[PBE+D3(BJ)] B1 potassium fluoride, +1% uniaxial strain along [001]: volume = 19.2 Å³ per atom [experiment: unstrained KF (Fm-3m): volume = 19.11 Å³/atom (diffraction)]
[DFT-PBEsol] AlGaIn₂Sc₄N₈ (space group Cm, #8): volume = 11.0 Å³ per atom
[DFT-PBEsol] NbTaHfN₃ (space group P2₁/m, #11), -0.8% uniaxial strain along [100]: volume = 10.8 Å³ per atom
[DFT-r2SCAN] HgCd₅Se₃Te₃ (space group Cm, #8): volume = 32.1 Å³ per atom
[DFT-PBEsol] Sc2InAlN4 (space group P4/mmm): volume = 11.0 Å³ per atom
[PET-OMAD-S+D3(BJ) (machine-learned potential)] ZrPCl (space group P3m1, #156), +2.4% biaxial strain in the (0001) plane: volume = 22.3 Å³ per atom
[DFT-PBE] Pt₂GeSi (space group Pmn2₁, #31), +1% biaxial strain in the (010) plane: volume = 16.3 Å³ per atom
[r²SCAN+rVV10] SrTiO3 (space group P4mm): volume = 11.9 Å³ per atom [experiment: SrTiO3 (Pm-3m): volume = 11.85 Å³/atom (diffraction)]
[DFT-PBEsol] Hf₃GeO₈ (space group C2/m, #12): volume = 11.6 Å³ per atom
[revPBE] Sn₃SiO₈ (space group Immm, #71): volume = 11.9 Å³ per atom
[PET-OMat-S (machine-learned potential)] MoNb₂O₆ (space group P4₂/mnm, #136), -2.25% uniaxial strain along [001] (remark: doubtful: it relaxed to a cell whose proportions differ from the given one's by over 8%): volume = 12.4 Å³ per atom
[GFN1-xTB (tight binding)] Mo₂W₂Se₇Te (space group Pm, #6) (remark: doubtful: it relaxed to a cell whose proportions differ from the given one's by over 8%): volume = 19.3 Å³ per atom
[DFT-PBE] calcite-type vanadium(III) borate (space group R3̄c, #167), -1% biaxial strain in the (0001) plane: volume = 9.0 Å³ per atom [experiment: unstrained VBO3 (R-3c): volume = 8.64 Å³/atom (diffraction)]
[DFT-r2SCAN] AlGaNP (space group P3m1, #156): volume = 15.3 Å³ per atom
[PET-OMat-S (machine-learned potential)] Ga₅As₄Sb (space group Cm, #8): volume = 25.0 Å³ per atom
[PET-MAD-S 1.6+D3(BJ) (machine-learned potential)] AlIn₃As₄ (space group Cm, #8), +1% uniaxial strain along [100]: volume = 26.6 Å³ per atom